{"formula": "ordered Cs0.5Na0.5MgSb0.25As0.75", "sg": "I4mm, #107", "case": "biaxial ε∥ = -2.4%, (001) plane", "xc": "r2SCAN", "remark": "without LO-TO splitting", "highest-frequency Γ mode without LO–TO splitting [1/cm]": 355}
{"formula": "Zr2AuCu", "sg": "Cmmm", "xc": "PET-OMat-S (machine-learned potential)", "V/N [Å^3/atom]": 18.7}
{"formula": "L12 PdPt3", "xc": "r2SCAN", "formation energy [eV atom⁻¹]": -0.03}
{"formula": "cubic perovskite cesium magnesium chloride", "xc": "LDA", "highest phonon frequency at q = 0 for the cell used in the calculation [1/cm]": 288.6}
{"formula": "Al2Ru4WTi", "sg": "P4/mmm, #123", "xc": "PET-OMAD-S (machine-learned potential)", "Hill shear modulus [GPa]": 126.9, "Hill-averaged Young's modulus [GPa]": 322.1, "elastic stiffness c11 [GPa]": 402.6, "elastic stiffness c12 [GPa]": 154.9, "elastic stiffness c13 [GPa]": 141.9, "elastic stiffness c33 [GPa]": 410.6}
{"formula": "zinc selenide (ZnSe)", "sg": "R3m, #160", "experiment": "ZnSe (F-43m): band gap 2.82 eV", "xc": "r2SCAN", "theoretical smallest direct gap [eV]": 1.907}
{"formula": "SrMg2TeO6", "sg": "R-3", "xc": "HSE06", "me* [m_0]": 0.42}
{"formula": "SnFe2Mn", "sg": "Fm-3m, #225", "xc": "PBEsol", "remark": "not the ground state", "bulk modulus B0 [GPa]": 203}
{"formula": "CuPd2Zn", "sg": "Fm-3m, #225", "case": "+1.6% equibiaxial strain in (110), other strain components zero", "xc": "WC", "mean density of states in a window of roughly ±0.2 eV centred on EF [states/eV per atom]": 0.182, "Fermi velocity averaged over the Fermi surface [10⁵ m/s]": 9.182}
{"formula": "wolframite InTaO4", "sg": "P2/c", "case": "-1% biaxial strain in the (001) plane", "experiment": "unstrained InTaO4 (P2/c): highest zone-centre phonon 829 cm⁻¹ (powder, Raman scattering)", "xc": "PBEsol", "remark": "without LO-TO splitting", "highest-frequency Γ mode without LO–TO splitting [1/cm]": 814}
{"formula": "GaPdLi2", "sg": "F-43m, #216", "xc": "HISS", "V/N [Å^3/atom]": 13.9}
{"formula": "zinc-blende mercury telluride", "case": "biaxial ε∥ = -1.2%, (001) plane", "experiment": "unstrained HgTe (F-43m): thermal conductivity 0.02 W/(cm K); unstrained HgTe (sphalerite, F-43m): thermal conductivity 2 W/(m K) (300 K); unstrained HgTe (zincblende, F-43m): thermal conductivity 2.1 W/(m K) (polycrystal, 293 K, lattice part)", "xc": "r2SCAN", "minimum optical phonon frequency ω_min at the Γ point (imaginary modes negative) [1/cm]": 101.9, "average lattice thermal conductivity at 300 K [W m⁻¹ K⁻¹]": 1.218, "κL perpendicular to c at 300 K [W m⁻¹ K⁻¹]": 1.198, "κL,c(300 K) [W m⁻¹ K⁻¹]": 1.258, "isotopically pure lattice thermal conductivity κ_pure at 300 K, averaged over x, y and z [W m⁻¹ K⁻¹]": 1.221}
{"formula": "NdSeF", "sg": "Cmme", "case": "on the lattice of NdTeF", "xc": "PBEsol+U", "highest spin moment of any atom [μB]": 2.948}
{"formula": "AlGaInN3", "sg": "P3m1, #156", "case": "biaxial ε∥ = -2%, (11-20) plane", "xc": "r2SCAN", "remark": "without LO-TO splitting", "highest-frequency Γ mode without LO–TO splitting [1/cm]": 795}
{"formula": "ordered Mg0.25Zn0.75O", "sg": "P-43m, #215", "xc": "PBEsol", "bulk modulus B0 [GPa]": 139}
{"formula": "KGeO3", "sg": "P4mm, #99", "xc": "PBEsol", "formation energy [eV atom⁻¹]": -1.37}
{"formula": "ordered Ba0.5Sr0.5In", "sg": "P4/mmm, #123", "xc": "PET-MAD-S 1.6 (machine-learned potential)", "elastic stiffness c44 [GPa]": 24.09, "Poisson's ratio νH in the Hill approximation": 0.235, "isotropic aggregate VP [km/s]": 3.110, "shear sound speed (polycrystalline) [km/s]": 1.831, "θD from the mean sound velocity [K]": 183.1}
{"formula": "AuKCl2", "sg": "C2/m, #12", "xc": "PBEsol", "V/N [Å^3/atom]": 37.6}
{"formula": "Al2LaBaGe2", "sg": "P-3m1, #164", "xc": "PBEsol", "bulk modulus B0 [GPa]": 61}
{"formula": "Ga3YN4", "sg": "Pmm2, #25", "xc": "HSE06", "remark": "without LO-TO splitting", "highest-frequency Γ mode without LO–TO splitting [1/cm]": 704}
{"formula": "CsK2P", "sg": "Fm-3m", "xc": "LDA", "remark": "without LO-TO splitting", "highest-frequency Γ mode without LO–TO splitting [1/cm]": 135}
{"formula": "BiRa4P3H4", "sg": "R3m, #160", "xc": "r2SCAN", "remark": "doubtful", "relative permittivity εr (electronic contribution, averaged over directions)": 6.168, "static refractive index n(0) averaged over directions": 2.483}
{"formula": "HfZn", "sg": "P4/mmm", "case": "on the lattice of TiZn", "xc": "r2SCAN", "ab-plane ρ × λ [10⁻¹⁶ Ω m²]": 6.874, "ρλ along the c-axis [10⁻¹⁶ Ω m²]": 13.65}
{"formula": "Al4CN2O", "sg": "I-42m, #121", "case": "at 6 GPa", "xc": "optB88-vdW", "V/N [Å^3/atom]": 10.8}